Simulation summary

Ca2Pd4SiGeSb2 in Amm2
functional: SevenNet-0 (machine-learned potential)
volume: 21.0 Å³/atom

MAX-phase CGaZr2
functional: rev-vdW-DF2
volume: 16.9 Å³/atom

KHI2 in I4/mcm, -1.5% biaxial strain in the (001) plane
functional: GGA-PBEsol
volume: 33.0 Å³/atom

N4Ti3W in Pmm2, #25
functional: MACE-MPA-0 (machine-learned potential)
volume: 9.7 Å³/atom

B6Ni5Pd in Cm, #8
functional: PET-OMat-S (machine-learned potential)
volume: 9.3 Å³/atom

GaAlAs2 in C2/m
functional: PET-OMat-S+D3(BJ) (machine-learned potential)
volume: 23.4 Å³/atom

NiPd7 in Fm-3m, #225
functional: HISS
volume: 14.6 Å³/atom

Cl2La2O3Pb2S in Pm, #6
functional: r²SCAN
volume: 24.1 Å³/atom

wolframite indium niobate
functional: HSE06
volume: 12.0 Å³/atom
experimental value: volume 11.96 Å³/atom (diffraction)

Heusler AlNbRu2, +0.8% strain applied along the [001] axis
functional: LDA
volume: 14.2 Å³/atom
experimental value: unstrained AlNbRu2 (Fm-3m): volume 14.43 Å³/atom (diffraction)

ordered Hg0.2Cd0.8Se in I-4, #82
functional: r²SCAN
volume: 29.0 Å³/atom

Ir6SnPb5 in R32
functional: r2SCAN+SOC
volume: 20.8 Å³/atom